Computed values

Sb2S3 in R-3m, sheet, 2 layers / HSEsol / calculated Eg: 0.80 eV [experiment: bulk Sb2S3 (stibnite, orthorhombic, Pnma): band gap = 1.71 eV (powder, UV-vis reflectance)]
WSnTe₄ in P-6m2, bismuth replacing tin, substitution level 1/4 / optB88-vdW (remark: doubtful: it includes the strain energy of another functional's geometry) / substitution energy E_sub: 0.14 eV
BiSb₃Te₆, arsenic replacing tellurium (site 3 of 6) in a sheet, substitution level 1/18 / PET-MAD-S 1.6 (machine-learned potential) / substitution energy E_sub: 0.70 eV
HfSn2GeO8 in Cmm2 / HSE06 / calculated maximum gap around the Fermi energy: 3.209 eV / calculated occupied-unoccupied gap: 3.209 eV
diamond-cubic Ge in Fd-3m, (111) surface, 16.4 Å film, hydrogen-capped / GGA-PBEsol / calculated minimum direct band gap: 0.271 eV
Ge₃SSeTe in P3m1, neutral tellurium antisite on the selenium site, 24 atoms per supercell / GGA-PBEsol / mean radial shift ⟨Δr⟩ of the defect's first neighbours (negative if inward): 0.077 Å / max. displacement of host atoms: 0.113 Å
NiAl in R-3m, neutral Ni-on-Al antisite, under +1.6% of biaxial strain in the (0001) plane ({111} on the underlying cubic axes), 32-atom cell, Al-rich / rev-vdW-DF2 (remark: doubtful: it includes the strain energy of another functional's geometry) / ΔEf: 1.25 eV
BiSb₃Se₂Te₃S, atomically thin sheet / HSE06@PBE / calculated Eg: 0.91 eV